Simulation summary

Formula	Space group	System	Method	Remark	Result	experimental value
ZnSb2	Immm	-	MVS	-	calculated band gap 0.00 eV	-
ZrSi2CGe2	Imm2	ε_biax = +3% in the (100) plane, all other strains zero	HISS	doubtful	elastic strain energy 28.82 meV/atom	-
MgCu2SiSe3Te	Cm	-	GGA-PBEsol	-	calculated band gap 0.69 eV	-
Ag2ZnPbTe4	I-42m	at p = 4 GPa	WC	-	electronic density of states near the Fermi level (within about 0.2 eV) 0.297 states/eV per atom	-
Cu3As	P6322	-	HSE06 hybrid DFT	-	calculated band gap 0.00 eV	-
BaB2SnO6	R-3	-	GGA-PBEsol	without LO-TO splitting	highest phonon wavenumber at q = 0 (without LO–TO splitting) 1222 cm^-1	-
ScRhAu2	P4/mmm	ε_[110] = +3%, uniaxial	GGA-PBEsol	-	electronic density of states near the Fermi level (within about 0.2 eV) 0.129 states/eV per atom; elastic strain energy 5.360 meV/atom; uniaxial stress σ (positive in tension) 3.633 GPa	-
BeZn3Te4	Pm	-	r2SCAN meta-GGA	-	calculated density 5.493 g/cc; mean nearest-neighbour distance 2.553 angstrom; lattice constant a 6.974 angstrom; unit-cell edge length b 4.229 angstrom; c-axis lattice parameter 7.335 angstrom; β (conventional cell) 90.04 degrees	-
Ni2B	I4/mcm	-	r2SCAN meta-GGA	-	volume per atom 8.5 Å3/atom	volume 8.82 Å³/atom (diffraction)
Ti4InN2S	P-6m2	-	SevenNet-l3i5 (machine-learned potential)	-	volume per atom 13.5 Å3/atom	-
NaSbSe2	R-3m	-	PBEsol+D3(BJ)	-	calculated band gap 0.70 eV	NaSbSe2 (Fm-3m): band gap 1.3 eV (298 K, approximate)
3R-CuInO2	-	under uniaxial strain of +1% in the [0001] direction, other dimensions fixed	GGA-PBEsol	-	calculated lowest direct bandgap 0.701 eV	-
SrYAuS3	Cmcm	-	HSE06 hybrid DFT	-	lattice constant a 4.009 angstrom; unit-cell edge length b 13.26 angstrom; c-axis lattice parameter 10.31 angstrom; calculated density 5.689 g/cc; mean nearest-neighbour distance 2.614 angstrom	-
c-Zr3N4	I-43d	-	r2SCAN meta-GGA	without LO-TO splitting	highest phonon wavenumber at q = 0 (without LO–TO splitting) 676 cm^-1	-
In3Ga	Pm-3m	-	GGA-PBEsol	without LO-TO splitting	highest phonon wavenumber at q = 0 (without LO–TO splitting) 125 cm^-1	-
CoNi3Pd2	P3m1	-	MACE-MPA-0 (machine-learned potential)	-	lowest zone-centre optic mode frequency (negative when imaginary) 57.88 cm^-1	-
TiRh2Ni	P4/mmm	-	r2SCAN meta-GGA	-	E_f -0.61 eV per atom	-
Ca2RhNiZn	Imm2	at p = 3 GPa	HSE06 hybrid DFT	-	electronic density of states near the Fermi level (within about 0.2 eV) 0.311 states/eV per atom	-
InAsO4	Cmcm	-	M05-2X	-	calculated lowest direct bandgap 7.372 eV	-
Cs2HgCl	Cmcm	-	GGA-PBEsol	-	volume per atom 45.2 Å3/atom	-
CsKHfF6	P312	-	rev-vdW-DF2	-	volume per atom 23.2 Å3/atom	-
CsInBr3	Imm2	ε_biax = -3% in the (001) plane	r2SCAN meta-GGA	-	elastic strain energy 5.680 meV/atom; average in-plane normal stress (+ tensile, − compressive) -0.734 GPa	-
ZrPdSn	F-43m	+2% biaxial strain in the (111) plane, other dimensions held	r2SCAN meta-GGA	-	elastic strain energy 15.43 meV/atom; average in-plane normal stress (+ tensile, − compressive) 5.510 GPa	-
Ca2SnS3	P-3m1	-	GGA-PBEsol	-	elastic tensor component C13 44.40 GPa; elastic tensor component C33 102.2 GPa; elastic tensor component C44 49.27 GPa; Voigt-Reuss-Hill Poisson ratio ν_VRH 0.250; v_L (polycrystal) 5.585 km/s; polycrystalline transverse sound velocity 3.224 km/s	-